When Pd₂SeI₂ (I4₁/amd, tetragonal) is calculated with DFT (r2SCAN), the volume is 35 Å³ per atom.
When ZnGa₂GeN₄ (I-42m, tetragonal) is calculated with hybrid DFT (HSE06), the volume is 11 Å³ per atom.
When ThRu₂Os₂As₁₀P₂ (C2/m, monoclinic) is calculated with DFT (PBEsol), the volume is 18 Å³ per atom.
When HfP₂O₆ (Pa-3, cubic) is calculated with DFT (r2SCAN), the volume is 15 Å³ per atom.
When HfTaW₃C₂ (I4mm, tetragonal) is calculated with DFT (r2SCAN), the volume is 14 Å³ per atom.
When BiAsO4 (P21/c) is measured, the volume is 13.35 Å³/atom (diffraction). When BiAsO₄ (C2/c, monoclinic) is calculated with r²SCAN+rVV10, the volume is 11 Å³ per atom.
When Na₅Ca₂N (R-3m, rhombohedral) is calculated with r²SCAN+rVV10, the volume is 31 Å³ per atom.
We ran DFT (r2SCAN) on CoBe₂Ge (Fm-3m, cubic) and found that its volume is 10 Å³ per atom.